Computed values

Fe2Mo in P63/mmc
functional: EAM (force field)
volume: 13 Å³ per atom

Ag1 Cl6 La1 Rb2 in Fm-3m, No. 225, +1.5% (110) biaxial strain
functional: r2SCAN meta-GGA
volume: 33 Å³ per atom

Cd1 Ga4 P4 Se1 in Cm, No. 8
functional: HSE06 hybrid DFT
volume: 22 Å³ per atom

tin monophosphide (SnP) in Cmc2<sub>1</sub>, No. 36
functional: SevenNet-0+D3(BJ) (machine-learned potential)
volume: 26 Å³ per atom

NaPb4Ta3O12 in Im-3m
functional: r2SCAN meta-GGA
volume: 14 Å³ per atom

Sc6CrIr5 in Immm
functional: r2SCAN meta-GGA
volume: 17 Å³ per atom

ZrPtSSe3 in Cm
functional: r2SCAN+D3(BJ)
volume: 23 Å³ per atom

Fe1 Mg1 Pd6 in Cmcm, No. 63
functional: r2SCAN meta-GGA
volume: 15 Å³ per atom

TlPtBiO6 in P312, -0.8% biaxial strain in the (10-10) plane
functional: PET-MAD-S 1.6 (machine-learned potential)
volume: 13 Å³ per atom

Mo1 Ru1 Si1 in Pnma, No. 62
functional: PET-OMat-S (machine-learned potential)
volume: 14 Å³ per atom

Nb12 Ta2 Ti1 in I4/m, No. 87
functional: HSE06 hybrid DFT
volume: 18 Å³ per atom

Co6 Ta1 W1 in Pmm2, No. 25, -1% (001) biaxial strain
functional: EAM (force field)
volume: 12 Å³ per atom

F4 Mn1 Zn1 in P-1, No. 2
functional: DFT (PBEsol)
remark: not the ground state
volume: 12 Å³ per atom

Ag1 Mn1 O2 in P-1, No. 2
functional: r2SCAN meta-GGA
volume: 12 Å³ per atom

UWN4 in P4/mmm
functional: SevenNet-l3i5 (machine-learned potential)
volume: 11 Å³ per atom

ordered In<sub>0.5</sub>Al<sub>0.25</sub>Ga<sub>0.25</sub>P<sub>0.5</sub>As<sub>0.5</sub> in P2, No. 3
functional: r2SCAN meta-GGA
volume: 24 Å³ per atom

Cs4Pb4I3Cl9 in Pm
functional: DFT (PBEsol)
volume: 36 Å³ per atom

Ag4 Hf1 Sc5 in P4/mmm, No. 123
functional: DFT (PBEsol)
volume: 20 Å³ per atom

B1 Ir1 O3 in R-3c, No. 167
functional: TM
volume: 9 Å³ per atom

PdNi3GeSi3 in R3, +1% uniaxial strain along [11-20]
functional: DFT (PBEsol)
volume: 12 Å³ per atom

PdPt4 in C2/m
functional: DFT (PBEsol)
volume: 15 Å³ per atom

BaAu3Cu2 in P6/mmm
functional: HSE06 hybrid DFT
volume: 20 Å³ per atom

Cr in Im-3m
functional: DFT (PBEsol)
volume: 11 Å³ per atom
measured: volume 11.99 Å³/atom (diffraction)

Al3 Ga2 In1 P6 in R3, No. 146
functional: GFN1-xTB (tight binding)
volume: 22 Å³ per atom

CaPt2AlSi in P4/nmm
functional: PET-MAD-S 1.6 (machine-learned potential)
volume: 18 Å³ per atom

Bi2 O6 Ru1 Ti1 in R-3m, No. 166, under 4.5 GPa pressure
functional: DFT (PBEsol)
volume: 12 Å³ per atom

S2 Se1 Te3 Zn6 in P1, No. 1, under 1 GPa pressure
functional: r2SCAN meta-GGA
volume: 24 Å³ per atom

Al1 Fe5 Mn2 in I4/mmm, No. 139
functional: HSE06 hybrid DFT
remark: doubtful: the cell isn't fully relaxed
volume: 13 Å³ per atom

Pd1 Ti1 in P4/nmm, No. 129
functional: r2SCAN meta-GGA
volume: 16 Å³ per atom
measured: Pd1 Ti1 (Pm-3m): volume 16.08 Å³/atom (diffraction)

Cl1 Co1 O3 Sr2 in P4/nmm, No. 129, ferromagnetic (100) sheets with alternating magnetization
functional: HISS
remark: doubtful
volume: 15 Å³ per atom
measured: Cl1 Co1 O3 Sr2 (P4/nmm): volume 15.57 Å³/atom (diffraction)

Al1 In1 S6 Zn3 in R3, No. 146
functional: DFT (PBEsol)
volume: 21 Å³ per atom

Au1 Ga1 Ti1 in P-6m2, No. 187
functional: PET-MAD-S 1.6 (machine-learned potential)
remark: doubtful: it relaxed to a cell whose proportions differ from the given one's by over 8%
volume: 17 Å³ per atom